Crystal  Symmetry  Case  measured  Theory  Result
Cs2AuBi  Cmcm  +3% biaxial strain in the (100) plane  -  HSE06  calculated direct band gap 1.106 eV; elastic strain energy 6.994 meV per atom; mean in-plane normal stress in the tension-positive convention 0.753 GPa
ordered PbCd0.5Zn0.5Se2  Pm, No. 6  under an applied pressure of 1 GPa  -  PBEsol  calculated direct band gap 1.584 eV
C13H6F3I2N  P212121, No. 19  under an applied pressure of 2 GPa  -  B1WC  calculated direct band gap 3.023 eV
BaCaPb  Pnma, No. 62  -  -  ωB97X  calculated direct band gap 3.896 eV
Pb5SnS5Se  P3m1  -  -  HSE06  calculated direct band gap 0.495 eV
N (nitrogen)  P-1, No. 2  uniaxially strained by +1.5% along [010], zero transverse strain  N2 (Pa-3): optical gap = 8.5 eV (film, 6 K, VUV absorption)  r2SCANh  calculated direct band gap 8.716 eV
Br2O4Pb2SnTe  Amm2, No. 38  -  -  MS-PBEl  calculated direct band gap 1.781 eV
AgCrLiO4  I-4, No. 82  -  -  evGW@r2SCAN  calculated direct band gap 5.623 eV; median optical transition energy E_med 9.644 eV
ordered LaTa0.5Nb0.5N2O  Pm, No. 6  -  -  PBEsol  calculated direct band gap 1.357 eV
C34H20F4O2  P-1, No. 2  -  -  HISS  calculated direct band gap 1.821 eV
Pb2HgO2Cl2  C2/m  -1.2% biaxial strain in the (010) plane  -  DSH  calculated direct band gap 3.748 eV; median optical transition energy E_med 8.049 eV
Li2MgSiTe4  I-4, No. 82  -  -  r2SCAN  calculated direct band gap 2.190 eV
C4F4N4SSe3Sn4  Pm, No. 6  +1.5% (001) biaxial strain  -  evGW0@r2SCAN  calculated direct band gap 4.640 eV
O6Si2Ti  C2, No. 5  shear strain of +3.6% between the [001] and [010] directions  -  rSCAN  calculated direct band gap 4.791 eV
C14H12O8S4  P-1, No. 2  under an applied pressure of 4.5 GPa  -  HSE06+D3(BJ)  calculated direct band gap 1.605 eV; hole conductivity effective mass (directional harmonic mean) 2.540 m0
ordered Zn0.75Hg0.25S0.75Te0.125Se0.125  Imm2, No. 44  -  -  HSE06  calculated direct band gap 1.632 eV; hole conductivity effective mass (directional harmonic mean) 0.329 m0
ZrS3 (zirconium trisulfide)  Cmcm, No. 63  uniaxial strain ε = +1.5% along [001]  unstrained ZrS3 (P21/m): hole mass = 0.49 m_e (along a, nano-ARPES); unstrained ZrS3 (ZrSe3 type, P21/m): smallest direct gap = 2.57 eV (single crystal, E perpendicular to b, optical absorption)  HSE06+D3  calculated direct band gap 1.970 eV; hole conductivity effective mass (directional harmonic mean) 1.035 m0; elastic strain energy 2.027 meV per atom; applied uniaxial stress (σ > 0 for tension) 2.068 GPa
LaYAl2O6  Imm2  at 3 GPa  -  HSE06@PBE  calculated direct band gap 5.997 eV
LuBr3  P63/m  -  -  r2SCAN+D3(BJ)  calculated direct band gap 3.797 eV
LiAlSe2 (lithium aluminum selenide)  I-42d, No. 122  with the lattice vectors of LiGaSe2  unstrained LiAlSe2 (Pna21): band gap = 3.6 eV (powder, optical band gap)  HSE06  calculated direct band gap 4.003 eV
demicheleite-(Cl) (bismuth sulfochloride)  Pnma, No. 62  -  band gap = 1.89 eV (experimental value quoted from Springer Materials)  r2SCAN+D4  calculated direct band gap 2.277 eV
S (sulfur)  P3221, No. 154  under an applied pressure of 0.5 GPa  -  r2SCAN0  calculated direct band gap 4.273 eV
Bi3SbTe6  R-3m  at 4 GPa  -  PBE0-1/3  calculated direct band gap 1.266 eV
AuBr2ClK2Rb2  P2/m, No. 10  +2.4% (001) biaxial strain  -  revPBE0  calculated direct band gap 4.615 eV
CH5NO2  Pc, No. 7  under an applied pressure of 4 GPa  -  HSE06+D3  calculated direct band gap 6.054 eV
tetragonal calcium titanate  I4/mcm, No. 140  -  CaTiO3 (orthorhombic perovskite, Pnma): smallest direct gap = 3.5 eV (Gamma-Gamma, approximate)  HSE06  calculated direct band gap 3.836 eV
C5FeS5  C2/c, No. 15  under an applied pressure of 4 GPa  -  HSE12  calculated direct band gap 2.643 eV; hole conductivity effective mass (directional harmonic mean) 1.201 m0
BaInAlF6  P312  -  -  r2SCAN  calculated direct band gap 4.363 eV
Cl4GaHg  P-1, No. 2  under an applied pressure of 1 GPa  -  rev-vdW-DF2  calculated direct band gap 2.719 eV
ordered Cd0.5Hg0.5SnS2  I-42m, No. 121  -  -  HSE06  calculated direct band gap 1.195 eV
BeAu2SiTeSe3  P1  -  -  DSH  calculated direct band gap 1.868 eV
Br5ClRb2Sn  I4mm, No. 107  -  -  PBEsol  calculated direct band gap 1.226 eV